ScInAlN3 in P3m1, +1.2% uniaxial strain along [0001]
functional: DFT-r2SCAN
atomic volume: 13.5 Å³/atom

Cu2HgSnSSe3 in Cm, monoclinic, -1% uniaxial strain parallel to [001]
functional: vdW-DF-cx
atomic volume: 24.3 Å³/atom

SnGe$_{5}$Se$_{5}$Te in P2/m
functional: DFT-r2SCAN
atomic volume: 23.8 Å³/atom

ZrHf$_{4}$Co in P4/mmm, uniaxial strain ∥ [001]: -1.2%
functional: DFT-PBEsol
atomic volume: 19.3 Å³/atom

B$_{7}$As$_{3}$Sb$_{4}$ in R3
functional: DFT-r2SCAN
atomic volume: 16.1 Å³/atom

Fe$_{2}$Si in P$\bar{3}$m1, non-spin-polarized
functional: DFT-r2SCAN
atomic volume: 10.2 Å³/atom

Sr$_{2}$CuZn$_{2}$Sb$_{3}$ in P6$_{3}$/mmc
functional: MACE-MPA-0+D3(BJ) (machine-learned potential)
atomic volume: 25.9 Å³/atom

Hf3ZrBi2P2 in P3m1
functional: DFT-r2SCAN
atomic volume: 21.4 Å³/atom

BeAg2VSe4 in I-4
functional: DFT-r2SCAN
atomic volume: 22.8 Å³/atom

CuAgNi$_{2}$Al$_{2}$ in Amm2
functional: MACE-MPA-0 (machine-learned potential)
remark: doubtful: it relaxed to a cell whose proportions differ from the given one's by over 8%
atomic volume: 13.1 Å³/atom

wurtzite CdO, uniaxial strain ∥ [11$\bar{2}$0]: -2%
functional: DFT (LDA)
atomic volume: 15.4 Å³/atom
measured: unstrained CdO (Fm-3m): volume 12.95 Å³/atom (diffraction)

Na$_{3}$Al$_{3}$Ga$_{2}$N$_{6}$ in P$\bar{6}$
functional: DFT-r2SCAN
atomic volume: 12.1 Å³/atom

IrBr$_{2}$I$_{2}$ in Cmmm
functional: r²SCAN+D3(BJ)
atomic volume: 28.7 Å³/atom

Ti3Co7 in C2/m, at 10 GPa
functional: MEAM (force field)
atomic volume: 11.3 Å³/atom

beta-PbO, biaxially strained by +1.2% in the (100) plane
functional: r²SCAN+rVV10
atomic volume: 19.6 Å³/atom
measured: unstrained PbO (Pbcm): volume 19.22 Å³/atom (diffraction)

Mg$_{3}$NiAu$_{2}$ in P4/mmm
functional: DFT-PBEsol
atomic volume: 16.1 Å³/atom

PdCu$_{3}$Au in Cm
functional: DFT-PBEsol
atomic volume: 13.2 Å³/atom

SiS in Cmc2$_{1}$
functional: HSE06+D3(BJ)
atomic volume: 21.3 Å³/atom

ordered NbSe$_{0.5}$S$_{0.5}$ in Pmm2, ordering with Pmm2 symmetry, 50% of pairs unlike
functional: DFT-PBEsol
atomic volume: 16.3 Å³/atom

PbTiGeO$_{5}$ in C2/c
functional: MACE-MPA-0 (machine-learned potential)
atomic volume: 13.5 Å³/atom

C14N2H6TeSe in P1
functional: r²SCAN+D4
atomic volume: 12.2 Å³/atom

MnCdS$_{2}$ in P$\bar{4}$m2
functional: r²SCAN+rVV10
remark: not the ground state
atomic volume: 20.8 Å³/atom

InAl$_{2}$BAs$_{4}$ in Cm
functional: DFT-r2SCAN
atomic volume: 21.8 Å³/atom

SrMg$_{2}$Ir$_{4}$Si$_{4}$ in I$\bar{4}$2m, uniaxial strain ∥ [100]: -3%
functional: DFT-r2SCAN
atomic volume: 17.6 Å³/atom

Pb4Ga4GeS12 in P-421c, +1.2% biaxial strain in the (001) plane
functional: PET-OMAD-S (machine-learned potential)
atomic volume: 23.3 Å³/atom
measured: unstrained Pb4Ga4GeS12 (P-421c): volume 23.43 Å³/atom (293 K, diffraction)

Li$_{4}$MnVAs$_{3}$O$_{12}$ in P1
functional: DFT-r2SCAN
atomic volume: 12.1 Å³/atom

LiLuPdGe in F$\bar{4}$3m
functional: MACE-MPA-0 (machine-learned potential)
atomic volume: 16.6 Å³/atom

In2B3AsSb4 in R3m
functional: PET-OMat-S (machine-learned potential)
atomic volume: 23.3 Å³/atom

AgNiIn$_{2}$ in P3m1
functional: rSCAN
atomic volume: 19.1 Å³/atom

ordered Mg$_{0.6}$Zn$_{0.4}$S$_{0.2}$Te$_{0.8}$ in R3m
functional: HISS
atomic volume: 29.4 Å³/atom

CdSnN$_{2}$ in I4$_{1}$/amd
functional: mBEEF
atomic volume: 13.0 Å³/atom

PbBiPO$_{6}$ in P312
functional: DFT-r2SCAN
atomic volume: 13.6 Å³/atom